Calculated properties

WS$_{2}$ (No. 187) / HSE06+D3 / theoretical direct gap E$_{g}$,dir 2.365 eV; vs lab value: WS2 (P63/mmc): smallest direct gap 1.97 eV (roughly, as the A exciton's energy, at an unstated temperature, by spectroscopic ellipsometry, on exfoliated multilayer flakes)
NbBi$_{2}$LiO$_{6}$ (No. 14) / DSH / theoretical band-gap energy 3.94 eV
CoRhScSi$_{2}$ (No. 5) / SevenNet-0 (machine-learned potential) / polycrystalline transverse sound velocity 2.756 km s⁻¹ / elastic-constant Debye temperature T$_{D}$ 377.1 K
Sn$_{3}$IrCe (No. 107), lattice parameters set to CeIrGe$_{3}$ values / MS1 / magnetic moment 0.19 μB/atom
Ti2MnIr2NiAl2 (P-4m2) / r2SCAN / density of states N(E) averaged over approximately E$_{F}$ ± 0.2 eV 0.371 states/eV per atom / G$_{Hill}$ 102.8 GPa / polycrystalline Young's modulus (Hill) 266.8 GPa / C11 375.1 GPa / C12 111.1 GPa / C13 175.2 GPa
CH$_{4}$N$_{2}$Se (No. 113), under biaxial strain of +2% in the (001) plane / MACE-MPA-0+D3(BJ) (machine-learned potential) / cell volume per atom 13.8 Å^3/atom
Ca2B2SiO7 (P-421m), +2% uniaxial strain along [100], other dimensions held / r2SCAN / electron effective mass m* 0.56 m0
GaZn$_{2}$AuCa (No. 107) / PBEsol / compression modulus 73 GPa
InS (Pnnm) / TASK / E$_{onset}$ (α = 10 μm⁻¹) 2.857 eV / reflectance at 589 nm 22.68 % / refractive index n (λ = 589 nm) 2.819 / refractive index n (λ = 193 nm) 2.084 / extinction coefficient at 193 nm 1.779
CrCoH$_{6}$ (No. 148) / PBEsol / cell volume per atom 5.8 Å^3/atom
Sc2Ru4GaZn (P4/mmm) / PBEsol+DMFT / theoretical band-gap energy 0.00 eV
AlB3N3As (Pm) / r2SCAN+rVV10 / cell volume per atom 10.0 Å^3/atom